| Formula | Symmetry | System | lab value | Functional | Remark | Theoretical band gap [eV] |
|---|---|---|---|---|---|---|
| Ru3PtNiAl5 | P4mm | +4.5% shear strain between [001] and [100] | - | r2SCAN | - | 0.00 |
| β-indium monoselenide | P63/mmc, No. 194 | +3.38% shear strain between [11-20] and [1-100] | unstrained InSe (P63/mmc): band gap 1.34 eV (12 K, photoluminescence) | vdW-DF3-opt1 | - | 0.40 |
| ThCu2Sb2 | P-3m1, No. 164 | +2.25% biaxial strain in the (0001) plane, other dimensions held | - | PBEsol | - | 0.00 |
| NaLiSc2S4 | P3m1, No. 156 | -1.5% biaxial strain in the (0001) plane | - | sX-LDA | - | 2.09 |
| NiAu2CuSn4 | C2/m, No. 12 | - | - | HISS | - | 0.00 |
| Cu3InSn3Bi | Pmm2, No. 25 | at 4.5 GPa | - | HSE06 | - | 0.00 |
| ZrSnS3Se | Cm, No. 8 | - | - | LDA | - | 0.00 |
| TaTiPtSe6 | Cm, No. 8 | - | - | rev-vdW-DF2 | - | 0.00 |
| S (sulfur) | P-1, No. 2 | at 1 GPa | S (Fddd) at ambient pressure: band gap 2.5 eV | rev-vdW-DF2 | - | 1.97 |
| ScV2B6 | P6/mmm, No. 191 | P6/mmm order with 42% unlike pairs | - | HSE06 | - | 0.00 |
| Ni3AgSn2Bi | Cm, No. 8 | - | - | PBEsol | - | 0.00 |
| SnBi2ZrO6 | R3, No. 146 | +3% shear strain between [0001] and [1-100] | - | HSE06 | - | 2.60 |
| Ba3LaCu4 | P4/mmm, No. 123 | on the lattice of Ba3LaAu4 | - | HSE06 | - | 0.00 |
| FeRh4ZnCd2 | P4/mmm | - | - | HSE12 | not the ground state | 0.00 |
| CrPtF6 | P-31c, No. 163 | - | - | HSE06 | - | 1.64 |
| Zr2Pt3SSe9 | Cm, No. 8 | - | - | HSE06+D3 | - | 1.00 |
| LaAsO4 (lanthanum arsenate) | I41/amd, No. 141 | -2% biaxial strain in the (001) plane | - | HSE06 | - | 6.11 |
| Cu2InBTe4 | I-4, No. 82 | - | - | evGW0@r2SCAN | - | 1.37 |
| Ba2GaSbO6 | Fm-3m, No. 225 | - | - | DD-RSH-CAM | - | 3.07 |
| Hf6CrOsRu4 | Immm | - | - | HSE06 | - | 0.00 |
| Ta4Nb5 | I4/mmm, No. 139 | - | - | HSE06 | - | 0.00 |
| KHgF3 | Pm-3m, No. 221 | - | - | LDA | - | 0.15 |
| Co2AlSi2 | P-3m1 | -3% biaxial strain in the (0001) plane | - | WC | - | 0.00 |
| CuSiS2Se | C2/m, No. 12 | - | - | PBEsol+DMFT | - | 0.00 |
| NaKMg2BiSb | Aem2, No. 39 | - | - | M05-2X | - | 3.10 |
| CaCoGe | P4/nmm, No. 129 | at 6 GPa | - | HSE12s | - | 0.00 |
| Sr2AuSbO6 | C2/m, No. 12 | - | - | HSEsol | - | 3.45 |
| Ba2Sr4N3H3 | C2/m | +1.5% biaxial strain in the (010) plane, other dimensions held | - | MS-PBEl | - | 2.13 |
| CsInBr3 | R-3 | - | - | r2SCANh | - | 1.27 |
| MgTiO3 | R-3 | R-3 order with 62% unlike pairs | MgTiO3 (geikielite, R-3): band gap 3.7 eV | SCAN+rVV10 | - | 3.57 |
| Np2Te5 | P42/nmc, No. 137 | +1.5% uniaxial strain along [110] | - | PBEsol | - | 0.00 |
| P2O3 | R3m | - | - | r2SCAN+D3(BJ) | - | 4.29 |